Computed values

[DFT-r2SCAN] Nb1 O8 Ti1 V2 in Cmmm: magnetization M = 0.2 Bohr magnetons per atom
[DFT (LDA)] rock-salt TiN in Fm-3m, +0.75% biaxial strain in the (001) plane (remark: without LO-TO splitting): top zone-centre optical mode = 560 cm-1
[DFT-PBE] CuAu-ordered InGaP2 in P-4m2: average volume per atom = 24 Å³ per atom
[DFT-PBEsol] Co3 Ru1 Si4 in R3: magnetization M = 0.1 Bohr magnetons per atom
[DFT-PBE] tetragonal perovskite lead titanate: minimum optical phonon frequency ω_min at the Γ point (imaginary modes negative) = 93.54 cm-1
[mBJ] Mg2SnGeN4 in Pc, -0.75% biaxial strain in the (100) plane: directional harmonic mean hole mass ⟨1/mh*⟩⁻¹ = 0.899 mₑ
[DFT-HSE06] Ge1 O4 Pb1 in Cmmm: computed VBM–CBM gap = 0.4 eV
[DFT (LDA)] Mg1 Se2 Zn1 in Cm (remark: doubtful: it includes the strain energy of another functional's geometry): ΔHf = -0.9 eV per atom
[DFT-HSE06] Al1 Ga1 In2 P4 in P1, Cm-ordered, unlike-pair fraction 54%: computed VBM–CBM gap = 1.9 eV; vs measured: Al0.25Ga0.25In0.5P (alloy, F-43m): band gap = 2.25 eV (disordered alloy, at direct-indirect crossover composition)
[rigid-ion Morse (force field)] MgZn5O6 in Cm, -1% uniaxial strain along [100]: total energy per atom referenced to zero strain = 0.341 meV per atom, uniaxial normal stress (compression negative) = -0.929 GPa
[DFT-PBE] Li1 Sc1 Y6 in P-6m2: computed VBM–CBM gap = 0.0 eV
[MACE-MPA-0 (machine-learned potential)] IrO2 (iridium oxide), two-dimensional (2D) nanosheet, isotropic in-plane strain of +0.5%: minimum optical phonon frequency ω_min at the Γ point (imaginary modes negative) = 382.6 cm-1
[SevenNet-l3i5 (machine-learned potential)] Al1 Cd1 In1 O4 in R3m: bulk elastic modulus = 151 GPa
[BLYP] PbBr2 (lead bromide), two-dimensional (2D) nanosheet, isotropic in-plane strain of +2.4%: E_vac − E_CBM = 4.1 eV
[DFT-PBEsol] Nb1 Si4 Ti1 in F222, under biaxial strain of +1% in the (100) plane: length of lattice vector a = 4.761 Å, unit-cell edge length b = 8.327 Å, unit-cell edge length c = 8.670 Å, volumetric mass density = 4.891 g cm⁻³, average distance from each atom to its closest neighbor = 2.552 Å, minimum first-shell distance around Nb = 2.595 Å
[SCAN] ferroelectric orthorhombic hafnium oxide: energy relative to the fluorite phase = -69.19 meV per atom
[PET-MAD-S 1.6 (machine-learned potential)] B1 Ru1 Y1 in P-62m: minimum optical phonon frequency ω_min at the Γ point (imaginary modes negative) = -65.21 cm-1
[DFT (LDA)] NiSe in R3m: electronic DOS in a window of about ±0.2 eV centered on the Fermi energy = 0.512 states/eV per atom
[PET-OMat-S+D3(BJ) (machine-learned potential)] Sc2In2AlN5 in R3m: bulk elastic modulus = 196 GPa
[PBE+D3(BJ)] O1-nickel dioxide: ΔHf = -0.7 eV per atom
[DFT (LDA)] Al2 N1 P1 in P3m1, under biaxial strain of +2% in the (0001) plane: total energy per atom referenced to zero strain = 8.485 meV per atom, half-trace of the in-plane stress tensor (compression negative) = 4.512 GPa
[DFT-r2SCAN] YTaO4 (yttrium tantalate) in P-4m2, under an applied pressure of 16 GPa: computed direct gap Eg,dir = 3.236 eV; vs measured: YTaO4 (C2/c) at ambient pressure: band gap = 5.0 eV (transmittance)
[PBE+D3(BJ)] Se4 Ti1 Zr1 in P2/m, under biaxial strain of +1.2% in the (100) plane: average volume per atom = 23 Å³ per atom; vs measured: unstrained Se4 Ti1 Zr1 (P2/m): volume = 23.13 Å³/atom (diffraction)
[PET-OMat-S (machine-learned potential)] Ge1 Si11 in P-4m2, under biaxial strain of +1.2% in the (001) plane: average volume per atom = 21 Å³ per atom
[DFT-PBEsol] TiSi2C3 in P3m1 (remark: doubtful): effective mass of electrons = 0.87 mₑ
[DFT-PBEsol] Hg2MgZn3Se6 in Cm: average volume per atom = 25 Å³ per atom
[DFT-PBEsol] Cr1 N3 W2 in P-6m2 (remark: not the ground state): computed VBM–CBM gap = 0.0 eV
[SCAN] C2 Nb1 Si1 in Pm, under biaxial strain of +3.6% in the (001) plane (remark: doubtful: the average over energy may be far from the value at the Fermi level itself, and can even change the other way): electronic DOS in a window of about ±0.4 eV centered on the Fermi energy = 0.297 states/eV per atom
[PET-OMat-S (machine-learned potential)] Co1 Fe2 Ni1 in Pmmm, under biaxial strain of +1% in the (001) plane: average volume per atom = 11 Å³ per atom
[DFT-PBE] K1 Li1 Nb2 O6 in R3, (0001) in-plane biaxial strain of -3%, no out-of-plane cell relaxation (remark: doubtful): directional harmonic mean hole mass ⟨1/mh*⟩⁻¹ = 3.008 mₑ
[DFT-PBEsol] Ge1 Si1 in Pmma, ε_[001] = -1.6%, uniaxial: length of lattice vector a = 3.944 Å, unit-cell edge length b = 3.954 Å, unit-cell edge length c = 5.463 Å, volumetric mass density = 3.926 g cm⁻³, average distance from each atom to its closest neighbor = 2.383 Å, minimum first-shell distance around Ge = 2.402 Å
[DFT-r2SCAN] Ga4 P3 Sb1 in Amm2: average volume per atom = 22 Å³ per atom